DFT results

Li3ScCuGa3 (R3m) by r2SCAN => V/N 14.8 Å3/atom
Rb2Hg(SeO3)2 (R-3m, rhombohedral) by r2SCAN => V/N 17.6 Å3/atom
La2GeICl (R3m, rhombohedral) by r²SCAN+D4 => V/N 34.5 Å3/atom
BaB2O2F4 (P21/c) by r2SCAN => V/N 14.4 Å3/atom
PtAu5In4 (P3m1), no spin by r2SCAN => V/N 20.8 Å3/atom
RbBi2BrF6 (P-3m1, trigonal) by r²SCAN+rVV10 => V/N 17.5 Å3/atom
Hf2Ti2SbAs (I4mm, tetragonal) by r2SCAN => V/N 18.7 Å3/atom
strontium calcium copper hydride (SrCaCuH6) (P4/nmm, tetragonal) by r2SCAN => V/N 10.5 Å3/atom
Y3Ga4 intermetallic (Immm, orthorhombic) by PBE => V/N 22.9 Å3/atom
cesium molybdenum iron arsenide (CsMo2FeAs3) (P21/m, monoclinic) by r²SCAN+rVV10 => V/N 24.9 Å3/atom
lanthanum osmium sulfide (La2Os2S) (P63/mmc, hexagonal) by r²SCAN+rVV10 => V/N 24.7 Å3/atom
K4Mn3F12 (P2/m) by r²SCAN+U => V/N 14.7 Å3/atom [experimental value: K4Mn3F12 (I41/amd): volume 14.97 Å³/atom (diffraction)]